Calculated properties

We ran hybrid DFT (HSE06) on tetragonal CsCuGeSe<sub>3</sub> (P42<sub>1</sub>2) and found that its calculated band gap is 2.21 eV.

We ran hybrid DFT (HSE06) on orthorhombic HgAl<sub>2</sub>SiAs<sub>4</sub> (Pmn2<sub>1</sub>) and found that its calculated band gap is 1.78 eV.

We ran hybrid DFT (HSE06) on tetragonal RbTaN<sub>2</sub> (I-42d) and found that its calculated band gap is 3.46 eV. Measurements on RbTaN2 (Pbca) find a band gap of 2.5 eV (powder, diffuse reflectance).

When monoclinic SOF<sub>2</sub> (P2<sub>1</sub>/c) is calculated with HSE06+D3, the calculated band gap is 7.15 eV.

When rhombohedral In<sub>7</sub>As<sub>5</sub>S<sub>3</sub> (R3m) is calculated with DFT (r2SCAN), the calculated band gap is 0.53 eV.

When trigonal LiMg<sub>2</sub>Be<sub>8</sub>AlN<sub>8</sub> (P312) is calculated with hybrid DFT (HSE06), the calculated band gap is 5.51 eV.

When rhombohedral As<sub>4</sub>S<sub>3</sub> (R3) is calculated with DD-r2SCANH with spin-orbit coupling, the calculated band gap is 3.30 eV.

When wurtzite BeTe (P6<sub>3</sub>mc) (start: HSE06) is calculated with G₀W₀@HSE06 with spin-orbit coupling, the calculated band gap is 3.21 eV. Experimentally, BeTe (F-43m) has a band gap of 2.8 eV.

We ran DFT (r2SCAN) on hexagonal DyTaB<sub>4</sub> (P6/mmm) (remark: 4f levels left out) and found that its calculated band gap is 0.00 eV.

We ran hybrid DFT (HSE06) on TiFeIrGa (F-43m) and found that its calculated band gap is 0.88 eV.

When Ca5Sm2Rh (R-3m) is calculated with DFT (PBEsol) (remark: 4f levels left out), the calculated band gap is 0.00 eV.

When orthorhombic Y<sub>2</sub>HfS<sub>5</sub> (Pnma) is calculated with hybrid DFT (HSE06), the calculated band gap is 2.03 eV.

When Bi2AlCs3 (Pbca, orthorhombic) is calculated with r2SCAN+rVV10, the calculated band gap is 0.84 eV.

When rhombohedral Ba<sub>2</sub>SiO<sub>3</sub>(CN<sub>2</sub>) (R-3c) (NM calculation) is calculated with PBE0, the calculated band gap is 5.39 eV.

When tetragonal V<sub>2</sub>MoO<sub>6</sub> (P4<sub>2</sub>/mnm) is calculated with hybrid DFT (HSE06), the calculated band gap is 0.19 eV.

When rhombohedral In<sub>3</sub>GeTe<sub>4</sub> (R-3m) is calculated with r2SCAN+rVV10, the calculated band gap is 0.00 eV.

We ran hybrid DFT (HSE06) on rhombohedral AgAuPa<sub>2</sub>N<sub>4</sub> (R-3m) and found that its calculated band gap is 2.75 eV.

When monoclinic Bi<sub>2</sub>HfO<sub>4</sub>S (P2<sub>1</sub>/c) is calculated with hybrid DFT (HSE06), the calculated band gap is 1.88 eV.

We ran DFT (r2SCAN) on Fe4DyTe4 (Cmmm, orthorhombic) (remark: 4f levels left out) and found that its calculated band gap is 0.00 eV.

When orthorhombic ZnZrN<sub>2</sub> (Pmc2<sub>1</sub>) is calculated with DFT (r2SCAN), the calculated band gap is 2.54 eV.

When SiS2-type BeCl<sub>2</sub> is calculated with HSE06+D3, the calculated band gap is 7.88 eV.

We ran GW (G₀W₀@r2SCAN) on triclinic B<sub>2</sub>P<sub>2</sub>O<sub>7</sub>F<sub>2</sub> (P-1) and found that its calculated band gap is 11.39 eV.

When monoclinic Th(TeO<sub>3</sub>)<sub>2</sub> (P2<sub>1</sub>/c) is calculated with r2SCAN+rVV10, the calculated band gap is 3.86 eV.

When LiI (P4/nmm) is calculated with r2SCAN+D4, the calculated band gap is 4.68 eV. Experiment gives LiI (NaCl structure, Fm-3m) a band gap of 6.1 eV.